Within MS-B86bl, orthorhombic AgBa₂ [Amm2] is found to have a formation energy of -0.12 eV/atom.

Within r²SCAN, tetragonal MoTiN [P4/mmm] is found to have a formation energy of -0.98 eV/atom.

monoclinic Ga₂In₂SbAs₃ [C2] was studied in optB88-vdW (remark: doubtful: it includes the strain energy of another functional's geometry), where its formation energy equals -0.21 eV/atom.

Within GGA-PBEsol, trigonal Zn₄SSe₃ [P3m1] is found to have a formation energy of -0.70 eV/atom.

NbAlCo4 [F-43m] was studied in r²SCAN+rVV10, where its formation energy equals -0.08 eV/atom.

CdZn3S2Te2 [Pm] was studied in HSE, where its formation energy equals -0.71 eV/atom.

Within rMS-RPBEl, Sr2BeSb2 [Cmc21] is found to have a formation energy of -0.70 eV/atom.

Within HSE, monoclinic GaIn₅As₂P₂Sb₂ [C2] is found to have a formation energy of -0.28 eV/atom.

cubic ZnK₂MgF₆ [Fm3̄m] was studied in PBEsol+D3(BJ), where its formation energy equals -2.97 eV/atom.

Within GGA-PBEsol, monoclinic In₃Zr₆CAs₂ [Cm] is found to have a formation energy of -0.68 eV/atom.

Experiment gives Sn4Pd (Ccce) a formation enthalpy of -135 kJ/mol. orthorhombic Sn₄Pd [Ccce] was studied in GGA-PBEsol, where its formation energy equals -0.30 eV/atom.

Within LDA, triclinic RuLaSr₂O₆ [P1̄] (remark: not the ground state; doubtful: it includes the strain energy of another functional's geometry) is found to have a formation energy of -2.72 eV/atom.

Within HSE, tetragonal W₂YSi₂C [P4/mmm] (remark: doubtful: it includes the strain energy of another functional's geometry) is found to have a formation energy of -0.39 eV/atom.

Within r²SCAN, alpha′-InAg₃ is found to have a formation energy of -0.03 eV/atom.

orthorhombic Al₄Ni₂TaTi [Pmm2] was studied in PET-OMat-S (machine-learned potential), where its formation energy equals -0.31 eV/atom.

Within rev-vdW-DF2, rhombohedral Cd₃Pb₂STe₄ [R3m] is found to have a formation energy of -0.42 eV/atom.

Within LDA, cubic InCuPtHf [F4̄3m] is found to have a formation energy of -0.60 eV/atom.

Within GGA-PBEsol, tetragonal GaCu₂BSe₄ [I4̄] is found to have a formation energy of -0.29 eV/atom.

hexagonal SnAlMo₄C₂ [P6̄m2] was studied in GGA-PBEsol, where its formation energy equals -0.13 eV/atom.

monoclinic BaGe₂O₅ [C2/c] was studied in GGA-PBEsol, where its formation energy equals -2.07 eV/atom.

Within r²SCAN, orthorhombic PbGe₂ [Imm2] is found to have a formation energy of 0.18 eV/atom.

Within HSE, YScCTe [P-6m2] is found to have a formation energy of -1.04 eV/atom.

cubic ZnNiAs [F4̄3m] was studied in MACE-MPA-0 (machine-learned potential), where its formation energy equals -0.23 eV/atom.

Within r²SCAN, Li2MgZnAs2 [P-4m2] is found to have a formation energy of -0.68 eV/atom.